Within DFT-PBE, trigonal Al$_2$GeNi$_9$ (P$\bar{3}$m1) is found to have a largest single-site spin moment (m$_{max}$) of 0.168 Bohr magnetons. Within PBE+U, triclinic BiCa$_5$O$_{10}$V$_2$ (P1) is found to have a largest single-site spin moment (m$_{max}$) of 1.800 Bohr magnetons. Within SCAN, hexagonal MoS$_2$Se$_2$V (P$\bar{6}$m2) is found to have a largest single-site spin moment (m$_{max}$) of 1.088 Bohr magnetons. Within r2SCAN+rVV10, monoclinic Br$_3$CrIn (P2$_1$/c) (-0.5% equibiaxial strain in (001)) is found to have a largest single-site spin moment (m$_{max}$) of 3.784 Bohr magnetons. monoclinic EuO$_2$Sr (P2/m) was studied in HSEsol, where its largest single-site spin moment (m$_{max}$) equals 6.754 Bohr magnetons. Within DFT-r2SCAN, tetragonal F$_{13}$Mn$_4$Rb (I$\bar{4}$) is found to have a largest single-site spin moment (m$_{max}$) of 3.760 Bohr magnetons. In experiments on MnS (α, Fm-3m) at ambient pressure, the ordered moment is 5 μB (for Mn, 4.2 K). Within DFT-HSE06, hexagonal manganous sulfide (P6$_3$/mmc) (pressurized to 15 GPa) is found to have a largest single-site spin moment (m$_{max}$) of 3.745 Bohr magnetons. Sn2FeNbO6 (Pmm2) (+1.6% uniaxial strain along [010]) was studied in rev-vdW-DF2, where its largest single-site spin moment (m$_{max}$) equals 3.883 Bohr magnetons, its energy difference ΔE with respect to the unstrained lattice equals 1.132 meV atom⁻¹ and its uniaxial stress σ (positive in tension) equals 1.676 GPa. Within HSEsol, Li2CoSnS4 (Fmm2) is found to have a largest single-site spin moment (m$_{max}$) of 2.478 Bohr magnetons. NaSrNi2F7 (Imma) was studied in PBE+U, where its largest single-site spin moment (m$_{max}$) equals 1.840 Bohr magnetons. orthorhombic CaCr$_4$O$_8$Sr (Immm) was studied in PBE+U, where its largest single-site spin moment (m$_{max}$) equals 2.950 Bohr magnetons. Within DFT-PBE, orthorhombic Fe$_5$Ge$_2$Hg$_3$ (Cmcm) is found to have a largest single-site spin moment (m$_{max}$) of 2.460 Bohr magnetons. monoclinic F$_3$NiOTl (P2$_1$) was studied in DFT-r2SCAN, where its largest single-site spin moment (m$_{max}$) equals 1.700 Bohr magnetons. orthorhombic Hf$_2$NbO$_8$V (Cmm2) was studied in DFT-PBE, where its largest single-site spin moment (m$_{max}$) equals 1.674 Bohr magnetons. Within BLYP, MnZn3SeTe3 (Amm2) (at 1 GPa) is found to have a largest single-site spin moment (m$_{max}$) of 4.171 Bohr magnetons. Within PBE+D3(BJ), trigonal S$_4$SnV (P3m1) is found to have a largest single-site spin moment (m$_{max}$) of 1.108 Bohr magnetons. Experimentally, CrLiMo2O8 (P-1) has an ordered moment of 2.3 μB (for Cr, low-temperature neutron diffraction). Within PBE+U, triclinic CrLiMo$_2$O$_8$ (P$\bar{1}$) is found to have a largest single-site spin moment (m$_{max}$) of 2.900 Bohr magnetons. Within optB88-vdW, AgCrO2 (C2/m) (-3% biaxial strain in the (100) plane, other dimensions held) is found to have a largest single-site spin moment (m$_{max}$) of 2.520 Bohr magnetons. Within DFT-r2SCAN, spiroffite (Mn$_2$O$_8$Te$_3$) is found to have a largest single-site spin moment (m$_{max}$) of 4.540 Bohr magnetons. orthorhombic Li$_{12}$Mn$_4$O$_{11}$S (Amm2) was studied in DFT-PBEsol (remark: not the ground state; doubtful), where its largest single-site spin moment (m$_{max}$) equals 2.893 Bohr magnetons. SrFe2P4O14 (P-1) (+3% biaxial strain in the (001) plane, other dimensions held) was studied in vdW-DF-cx (remark: not the ground state), where its largest single-site spin moment (m$_{max}$) equals 4.093 Bohr magnetons. Within DFT-PBE, La2ScTiO6 (P4/mmm) (at 3 GPa) (remark: doubtful) is found to have a largest single-site spin moment (m$_{max}$) of 0.221 Bohr magnetons. Within PBE+U, Cd2MnO3 (Immm) is found to have a largest single-site spin moment (m$_{max}$) of 4.610 Bohr magnetons. Li2FeSiO4 (Pmn21) was studied in DFT-r2SCAN, where its largest single-site spin moment (m$_{max}$) equals 3.590 Bohr magnetons. Within DFT-PBE, hexagonal Ag$_4$CrNi (P6$_2$22) is found to have a largest single-site spin moment (m$_{max}$) of 3.480 Bohr magnetons. triclinic InO$_{10}$Se$_2$V$_2$ (P1) was studied in DFT-r2SCAN, where its largest single-site spin moment (m$_{max}$) equals 1.820 Bohr magnetons. Within DFT-r2SCAN, tetragonal Co$_3$Cs$_4$F$_{12}$Ni (I4/mmm) is found to have a largest single-site spin moment (m$_{max}$) of 2.760 Bohr magnetons. Within DFT-PBEsol, double perovskite Ba$_2$LiO$_6$Os (+0.75% equibiaxial strain in (111)) (remark: doubtful: the smearing may have much effect on the result) is found to have a largest single-site spin moment (m$_{max}$) of 0.000 Bohr magnetons. Within DFT-r2SCAN, a 2D slab of Mn$_2$PSbSe$_6$ is found to have a largest single-site spin moment (m$_{max}$) of 3.925 Bohr magnetons. Within r2SCAN+rVV10, monoclinic CoCuLi$_4$O$_4$ (P2/m) is found to have a largest single-site spin moment (m$_{max}$) of 2.152 Bohr magnetons. Within PBE0, CsMnH3 (Pm-3m) is found to have a largest single-site spin moment (m$_{max}$) of 4.456 Bohr magnetons. Within DFT-PBE, orthorhombic FeLiNbO$_4$ (Imma) (+4.5% shear, axes [100] and [010]) is found to have a largest single-site spin moment (m$_{max}$) of 3.613 Bohr magnetons, an energy difference ΔE with respect to the unstrained lattice of 2.064 meV atom⁻¹ and a shear stress τ of 1.276 GPa.